MnAl (space group Pm-3m) (+0.8% biaxial strain in the (001) plane) was studied in SevenNet-l3i5 (machine-learned potential), where its volume equals 12.9 Å3/atom.
rock-salt neptunium monotelluride was studied in DFT (LDA), where its volume equals 27.6 Å3/atom.
PdCuIn$_{2}$ (space group P$\bar{6}$m2) was studied in BEEF-vdW (remark: doubtful), where its mean magnitude of the group velocity on the Fermi surface equals 7.252 10⁵ m/s.
Within PET-OMat-S (machine-learned potential), AuSnAs (space group C2) is found to have a formation energy from the elements of -0.09 eV/atom.
Within hybrid DFT (HSE06), PdAgZnTl (space group F$\bar{4}$3m) is found to have a volume of 17.6 Å3/atom.
Within hybrid DFT (HSE06), dreyerite (bismuth vanadate) is found to have a calculated energy gap of 3.73 eV.
Within rMS-RPBEl, WSi$_{4}$C$_{5}$ (space group P3m1) is found to have a formation energy from the elements of -0.01 eV/atom.
Within hybrid DFT (HSE06), W2MoCo3 (space group Pmm2) (+1.2% biaxial strain in the (010) plane) is found to have a strain energy per atom of 4.207 meV/atom and an avg. in-plane stress (+ = tension) of 4.047 GPa.
Within RS-DDH, C17H22O5S (space group P1) (at 3 GPa) is found to have a calculated energy gap of 5.75 eV.
Y$_{2}$C$_{3}$N$_{6}$ (space group C2/m) (-2.4% (001) biaxial strain) was studied in PET-OMat-S (machine-learned potential), where its volume equals 12.5 Å3/atom.
LaYbH$_{2}$O$_{4}$ (space group Pm) (-1.6% (100) biaxial strain) was studied in DFT (r2SCAN) (remark: 4f levels left out), where its median of the optical transition energies equals 10.37 eV, its strain energy per atom equals 3.756 meV/atom and its avg. in-plane stress (+ = tension) equals -3.054 GPa.
TiIrCoAl (space group F$\bar{4}$3m) was studied in DFT (PBEsol), where its elastic-constant Debye temperature T$_{D}$ equals 432.7 K.
Ba2SiO4 (space group P21/m) was studied in hybrid DFT (HSE06), where its volume equals 18.1 Å3/atom. Experimentally, Ba2SiO4 (Pnma) has a volume of 15.84 Å³/atom (diffraction).
Within r²SCAN+D3(BJ), ReTa2S4Se2 (space group P3m1, trigonal) is found to have a volume of 20.2 Å3/atom.
Within DFT (r2SCAN), NbRu5Al4 (space group P4/mmm) (at 1.5 GPa) is found to have a volume strain ε$_{V}$ of -0.653 %.
Within DFT (PBEsol), IrTi$_{7}$ (space group Fmmm) is found to have a D(E) averaged from about 0.2 eV below to about 0.2 eV above E$_{F}$ of 1.747 states/eV per atom and a relative energy vs. the Fm$\bar{3}$m polymorph of -39.16 meV/atom.
Within DFT (r2SCAN), GeSi7 (space group R-3m) (+1.6% biaxial strain in the (0001) plane) is found to have a D(E) averaged from about 0.2 eV below to about 0.2 eV above E$_{F}$ of 0.422 states/eV per atom, a strain energy per atom of 5.734 meV/atom and an avg. in-plane stress (+ = tension) of 2.617 GPa.
Pb2Sn2HgS5 (space group Cm) (+1.5% biaxial strain in the (001) plane) was studied in hybrid DFT (HSE06), where its d$_{max}$ from S to its first coordination shell equals 3.218 Å and its relative change in the (001) interplanar spacing equals -1.164 %.
Within LDA (VWN), Mn$_{3}$FeNi$_{2}$ (space group P4/mmm) is found to have a total magnetic moment per atom of 1.89 Bohr magnetons per atom.
YAgO2 (space group R-3m) was studied in hybrid DFT (HSE06), where its calculated direct band gap equals 4.397 eV.
In$_{3}$S$_{4}$ (space group Fd$\bar{3}$m) (+1% (001) biaxial strain) was studied in DFT (PBEsol), where its volume equals 23.9 Å3/atom. As measured, unstrained In3S4 (Fd-3m) has a volume of 22.02 Å³/atom (diffraction).
RbAlBiH (space group P3m1) was studied in SG4, where its elastic stiffness constant C$_{13}$ equals 11.29 GPa, its elastic stiffness constant C$_{33}$ equals 26.37 GPa, its elastic stiffness constant C$_{44}$ equals 13.33 GPa, its ν$_{VRH}$ equals 0.244, its longitudinal sound velocity v$_{l}$ (polycrystalline) equals 2.976 km/s and its transverse sound velocity v$_{t}$ of the polycrystalline aggregate equals 1.731 km/s.
Within hybrid DFT (HSE06), TiWNiSi$_{3}$ (space group Amm2) (remark: doubtful: it includes the strain energy of another functional's geometry) is found to have a formation energy from the elements of -0.33 eV/atom.
Within DFT (r2SCAN), B$_{2}$SbAs (space group Cm) (under uniaxial strain of +1% in the [100] direction) is found to have a volume of 16.0 Å3/atom.
Within hybrid DFT (HSE06), BaLaPd$_{2}$P$_{2}$ (space group P$\bar{3}$m1) (-2.4% (0001) biaxial strain) is found to have a calculated energy gap of 0.00 eV.
Within MACE-MPA-0 (machine-learned potential), SrIrRhO6 (space group P-31c) is found to have a K$_{0}$ of 79 GPa.
Within DFT (r2SCAN), Hf2GeSiO8 (space group P2/m) is found to have a formation energy from the elements of -3.01 eV/atom.
Ir$_{5}$Cu (space group P4/mmm) (fixed Ni$_{5}$Cu cell) was studied in DFT (PBEsol), where its calculated energy gap equals 0.00 eV.
Within r²SCAN+rVV10, GaBiSe (space group R-3m) is found to have a formation energy from the elements of -0.21 eV/atom.
Hf$_{2}$ZrVN$_{4}$ (space group Pmmm) (under 9 GPa pressure) was studied in DFT (PBEsol) (remark: doubtful: the cells may be in different spin or electronic states, so their differences needn't come from the stated change), where its D(E) averaged from about 0.2 eV below to about 0.2 eV above E$_{F}$ equals 0.444 states/eV per atom and its highest spin magnetic moment among all atomic sites equals 0.780 Bohr magnetons.
Within EV93, Pb$_{3}$In$_{4}$O$_{9}$ (space group R32) is found to have a harmonic mean of the directional hole effective masses of 1.768 m0.
VCr$_{2}$MgB$_{4}$ (space group Pmmm) was studied in SevenNet-l3i5 (machine-learned potential), where its volume equals 9.4 Å3/atom.